Simulation summary

orthorhombic RhSiY [Pnma]
functional: r2SCAN
modulus of rigidity (G): 67 GPa
elastic modulus: 171 GPa

tetragonal Be2InZr2 [P4/mbm]
functional: r2SCAN
modulus of rigidity (G): 89 GPa
elastic modulus: 213 GPa

α-titanium silicocarbide
functional: r2SCAN
modulus of rigidity (G): 148 GPa
elastic modulus: 354 GPa
measured: shear modulus = 138 GPa (speed of sound), Young's modulus = 343 GPa (300 K, resonant ultrasound spectroscopy)

HfZrRh2 [Cmcm]
functional: r2SCAN
modulus of rigidity (G): 61 GPa
elastic modulus: 165 GPa

orthorhombic HoPbZr2 [Cmcm]
functional: r2SCAN
modulus of rigidity (G): 46 GPa
elastic modulus: 115 GPa

rhombohedral barium silicofluoride [R-3m]
functional: r2SCAN
modulus of rigidity (G): 29 GPa
elastic modulus: 75 GPa

monoclinic CeGeKSe4 [P21]
functional: r2SCAN
modulus of rigidity (G): 12 GPa
elastic modulus: 30 GPa

stannite CZGSe [I-42m]
functional: r2SCAN
modulus of rigidity (G): 30 GPa
elastic modulus: 79 GPa

μ-Fe7Nb6
functional: r2SCAN
modulus of rigidity (G): 91 GPa
elastic modulus: 233 GPa

Rb3GeTe3 [C2/c]
functional: r2SCAN+rVV10
modulus of rigidity (G): 9 GPa
elastic modulus: 23 GPa

rhombohedral Au2Sr3 [R-3]
functional: r2SCAN
modulus of rigidity (G): 11 GPa
elastic modulus: 30 GPa

tetragonal Ca12Fe8O48Si3SnZr8 [I-4]
functional: r2SCAN+U
modulus of rigidity (G): 62 GPa
elastic modulus: 159 GPa

hexagonal HgMgNd [P-62m]
functional: r2SCAN
modulus of rigidity (G): 26 GPa
elastic modulus: 67 GPa

cubic InLi3 [Fm-3m]
functional: r2SCAN+rVV10
modulus of rigidity (G): 16 GPa
elastic modulus: 39 GPa

rhombohedral CuF6Pa [R-3]
functional: r2SCAN+rVV10
modulus of rigidity (G): 10 GPa
elastic modulus: 27 GPa

cubic NiRhV6 [Pm-3]
functional: r2SCAN
modulus of rigidity (G): 105 GPa
elastic modulus: 273 GPa